Calculated properties

formula & symmetry & system & method & result & observed \\
\hline
V2NiS4 & C2/m & lattice parameters set to NiAl2S4 values & PBEsol & density of states N(E) averaged over approximately EF ± 0.4 eV 0.842 states/eV per atom; shear modulus (VRH average) 40.09 GPa; Hill-averaged Young's modulus 98.25 GPa; largest single-site spin moment (m_max) 0.206 μ_B; Poisson's ratio from the Hill-averaged bulk and shear moduli 0.225; polycrystalline longitudinal elastic wave velocity vl 5.128 km/s & - \\
ordered Ta0.5Nb0.5Zn3 & P4/mmm & - & HSE06 & cell volume per atom 15.1 Å3/atom & - \\
SrIn2O4 & Ama2 & - & r²SCAN & cell volume per atom 17.6 Å3/atom & SrIn2O4 (Pnma): volume 13.10 Å³/atom (diffraction) \\
H2MnO2 & C2/m & -3% equibiaxial strain in (001), other strain components zero & rev-vdW-DF2 & mean distance to the closest neighbouring atom 1.216 Å; shortest H nearest-neighbour distance 0.980 Å; maximum first-shell H–neighbour separation r_max 0.980 Å & - \\